Computed values

InAlO₃ [R32] | PBEsol | crystal density 5.951 g/cm^3 | mean nearest-neighbour distance 1.973 Å | a 5.192 Å | cell length c 13.61 Å | mean nearest-neighbour (NN) distance of aluminum for a coordination number of 6 1.954 Å
IrAl₂ [P4/mmm], Zn-on-Al substitution, 1 in 16 | PBE | density of states N(E) averaged over approximately E_F ± 0.4 eV 0.309 states/eV per atom
Ga₂TeSe [R3m], 2D slab, 4 layers | r2SCAN+D3(BJ) (remark: doubtful) | ionization energy 4.4 eV
GeSi₁₅ [P3m1], neutral Si-site vacancy (site 13 of 15), 48-atom cell | PBEsol (remark: doubtful: the moment doesn't fit the electron count, so bands are partly filled on this k-mesh) | total spin magnetic moment of the cell 0.504 μB | maximum site-projected spin moment 0.054 μB
Ba₃ZnP₂S [P4/mmm], (110)-oriented surface, 16.5 Å film | PBEsol (remark: doubtful: it includes the strain energy of another functional's geometry) | surface energy σ 0.4 J/m²
CdHgZn₃S₅ [R3m] | Stillinger-Weber (force field) (remark: without LO-TO splitting) | maximum zone-center phonon frequency (no LO-TO splitting) 454 cm⁻¹
ScGa₂N₃ [P3m1], neutral interstitial Li, 48-atom cell | HSEsol | computed width of the largest electronic gap close to E_F 3.325 eV | computed highest occupied to lowest unoccupied eigenvalue gap 0.000 eV
WReO₆ [Pmma] | r2SCAN | density of states N(E) averaged over approximately E_F ± 0.4 eV 0.140 states/eV per atom
Ta₂VN₃ [P6̄] | r2SCAN+rVV10 | density of states N(E) averaged over approximately E_F ± 0.4 eV 0.247 states/eV per atom
WMoTe4 [P-3m1], Nb substituting for W, 1 in 6 | rev-vdW-DF2 (remark: doubtful: the moment doesn't fit the electron count, so bands are partly filled on this k-mesh) | total spin magnetic moment of the cell 0.610 μB | maximum site-projected spin moment 0.105 μB
Fe₃NiI₄Br₄, 2D slab | LDA (remark: doubtful: it includes the strain energy of another functional's geometry) | ΔE_mix vs. isostructural 2D NiIBr and 2D FeIBr 4.013 meV atom⁻¹
MgCdCl₄ [C2/m], 2D slab, 1 layer | r2SCAN | conduction band minimum below the vacuum level 3.4 eV
Co₂AlPb₂ [P3̄m1] | EAM (force field) | K_0 48 GPa
AlSe [C2/m] | PBEsol+D3(BJ) | directional harmonic mean hole mass ⟨1/m_h*⟩⁻¹ 0.444 m_0
PbSnF₄ [C222₁], Al-on-Sn substitution, 1 in 4 | HSE06 | computed width of the largest electronic gap close to E_F 2.904 eV | computed highest occupied to lowest unoccupied eigenvalue gap 0.607 eV | maximum site-projected spin moment 0.161 μB; vs measured: undoped PbSnF4 (fluorite, Fm-3m): band gap = 3.5 eV (quenched to room temperature)
MgZnSe₂ [P3m1], (112̄0)-oriented surface, 6.2 Å film | PBE0@PBE | computed smallest direct gap 4.178 eV
PbSnSTe [R3m], Ga-on-Pb substitution, 1 in 7 | PBEsol | a 4.284 Å | cell length c 20.99 Å | average nearest-neighbor distance at the 6-coordinate dopant site 3.001 Å | volume change per atom -2.044 %
TiWO₅ [Pmn2₁] | r2SCAN | atomic volume 13 A^3/atom
Ge₃SSeTe [P3m1], (112̄0)-oriented surface, 7.9 Å film | PBE | ionization energy 4.7 eV
SnSi3O8 [Cmmm], neutral O vacancy (next to 2 Si and 1 Sn), 24-atom cell, from the pure elements | PBEsol | ΔE_f 4.7 eV
Na₂NiAlF₇ weberite | PBEsol | a 7.028 Å | unit cell dimension b 10.03 Å | cell length c 7.347 Å | crystal density 3.393 g/cm^3 | mean nearest-neighbour distance 1.935 Å | mean nearest-neighbour (NN) distance of aluminum for a coordination number of 6 1.816 Å; vs measured: a = 7.07, b = 10.04, c = 7.31 Å (powder, on the paper's own axes)
Al₂PAs [Cm], Sn-on-As substitution (site 3 of 3), 16.7% Sn | LDA (remark: doubtful) | computed width of the largest electronic gap close to E_F 0.217 eV
Al₆AsPN₄ [Cm] | LDA (remark: doubtful: it includes the strain energy of another functional's geometry) | formation energy -1.3 eV atom⁻¹
Sb₄S₃Te₃ [Cm], 2D slab, 1 layer | vdW-DF-C09 | computed smallest direct gap 1.025 eV
TiSi₂O₆ [C222], Sb-on-Si substitution, 25% Sb | RPBE (remark: doubtful) | total spin magnetic moment of the cell 1 μB
Bi₂SSeTe [R3m] | PET-OMAD-S+D3(BJ) (machine-learned potential) | formation energy -0.3 eV atom⁻¹
InAlAsBi [R3m] | r2SCAN | atomic volume 30 A^3/atom
PtNiSi₂ [P4mm], (110)-oriented surface, 9.2 Å film | PBEsol | mean nearest-neighbour distance 2.341 Å | slab thickness between the outermost nuclei 7.120 Å | closest atom–atom distance 2.273 Å
Na₂Bi₂S₃Te [Cm], (010)-oriented surface, 8.3 Å film | PET-MAD-S 1.6 (machine-learned potential) | surface energy σ 0.4 J/m²
InGa2P2As [Imm2] | HSE06@PBE | computed VBM–CBM gap 1.2 eV
In3AlGa2Zn3O12 [Cm] | PBE | average electron effective mass 0.20 m_0
Cs₂Mn₃S₄ [Ibam] | optB88-vdW (remark: not the ground state) | maximum site-projected spin moment 4.573 μB